First-principles data

AsNb3P2 (#8) (ordered Cm structure with 50% unlike-atom pairs) was studied in PBE (remark: doubtful: it includes the strain energy of another functional's geometry), where its E_f equals -0.9 eV atom⁻¹.
Ta3VO10 (Pm) (+0.8% biaxial strain in the (001) plane) was studied in r²SCAN, where its reciprocal of the direction-averaged inverse hole effective mass equals 2.404 m₀, its strain-induced change in total energy equals 1.241 meV per atom and its average in-plane stress (tensile positive) equals 2.103 GPa.
Within LDA, Co3Fe (#221) is found to have a mean density of states in a window of roughly ±0.2 eV centred on E_F of 1.263 states/eV per atom, a mean Fermi velocity ⟨v_F⟩ of 2.695 10⁵ m/s, a degree of spin polarisation around E_F of -34.98 % and a maximum site-projected spin moment of 2.347 μ_B.
PbNb2O6 (R3) (+1.5% biaxial strain in the (0001) plane, other dimensions held) was studied in PBEsol (remark: doubtful), where its m_e* equals 3.93 m₀.
Within PBE0, GaO7ScSi2 (#5) is found to have a theoretical lowest direct bandgap of 6.860 eV.
CCu3S (#47) was studied in LDA, where its E_f equals 0.5 eV atom⁻¹.
Nb3Al5 (Pmmm) was studied in PBEsol, where its average volume per atom equals 16 Å³/atom.
Within CHGNet 0.3.0 (machine-learned potential), Ca2Ni3O5 (#71) is found to have a lowest zone-centre optic mode frequency (negative when imaginary) of -84.86 cm-1.
matlockite-type BaFI (#129) was studied in HSE06@PBE, where its theoretical E_g equals 4.8 eV.
Within PET-OMat-S (machine-learned potential), MnNiPd2 (#25) (remark: without LO-TO splitting) is found to have an ω_max(Γ) of 221 cm-1.
SrMn2P2O8 (P-3) was studied in r²SCAN, where its maximum site-projected spin moment equals 4.530 μ_B.
Within EAM (force field), FeNi (#221) is found to have a ΔE relative to the CuPt-type structure of -109.4 meV per atom.
Within PBE, Ag3Bi2SbS6 (P-3m1) is found to have a theoretical E_g of 0.2 eV.
Nb3Ru2Al3 (Pmm2) was studied in PET-OMat-S (machine-learned potential), where its G_H equals 63.93 GPa, its E_Hill equals 170.6 GPa, its Poisson's ratio (Hill) equals 0.334, its isotropic aggregate V_P equals 5.916 km s⁻¹, its polycrystalline transverse sound velocity equals 2.951 km s⁻¹ and its θ_D from the mean sound velocity equals 392.1 K.
Within PBE, EuCdSTe (R3m) is found to have an average volume per atom of 28 Å³/atom.
Co3Ir (#25) was studied in LAK, where its net magnetic moment μ equals 1.6 μ_B/atom.
Within PBE, wurtzite InP is found to have a bulk modulus K of 59 GPa. In the lab, InP (F-43m) shows a bulk modulus of 72.5 GPa.
Hf3NbO8 (#115) was studied in revPBE (remark: doubtful), where its mean density of states in a window of roughly ±0.4 eV centred on E_F equals 0.261 states/eV per atom.
CsI3Pb (#221) was studied in PBEsol, where its m_e* equals 0.15 m₀.
Within PET-MAD-S 1.6 (machine-learned potential), Li4Cd2CS2 (P4/mmm) is found to have an E_f of -0.4 eV atom⁻¹.
TiC2O6 (C2) was studied in PBEsol, where its total (electronic + ionic) dielectric constant equals 9.
4H-SiC (P63mc) was studied in r2SCAN+rVV10, where its theoretical E_g equals 2.6 eV. When it is measured, the band gap is 3.2 eV (4H, scanning tunnelling spectroscopy).
GaN was studied in PET-OMAD-S (machine-learned potential), where its E_f equals -0.6 eV atom⁻¹. When GaN (P63mc) is measured, the formation enthalpy is -0.54 eV/atom.
HfO6RuSr2 (#12) (biaxially strained by -1% in the (100) plane) was studied in PBEsol, where its mean density of states in a window of roughly ±0.2 eV centred on E_F equals 0.265 states/eV per atom, its degree of spin polarisation around E_F equals -90.69 %, its maximum site-projected spin moment equals 1.378 μ_B, its strain-induced change in total energy equals 3.692 meV per atom and its average in-plane stress (tensile positive) equals -4.479 GPa.
hexagonal Cl3La (#176) was studied in r²SCAN, where its average volume per atom equals 27 Å³/atom.
Within PBEsol, CCr4N4Ta (#156) is found to have a mean density of states in a window of roughly ±0.2 eV centred on E_F of 0.584 states/eV per atom.
Within GFN1-xTB (tight binding), NbPt3S6Se2 (#10) (biaxially strained by -1% in the (100) plane) is found to have an average volume per atom of 17 Å³/atom.
Within PBEsol, CoF3 (#221) is found to have a net magnetic moment μ of 0.8 μ_B/atom.
Within MACE-MPA-0 (machine-learned potential), ZrSiTe (P4/nmm) is found to have an average volume per atom of 24 Å³/atom. In the lab, it shows a volume of 21.66 Å³/atom (295 K, diffraction).
Al2In3NP4 (#160) was studied in GFN1-xTB (tight binding), where its bulk modulus K equals 69 GPa.
AgCuPdIn (F-43m) was studied in r2SCAN+rVV10 (remark: without LO-TO splitting), where its ω_max(Γ) equals 177 cm-1.
Within rev-vdW-DF2, a freestanding sheet of Pb2SeTe is found to have a theoretical E_g of 0.9 eV.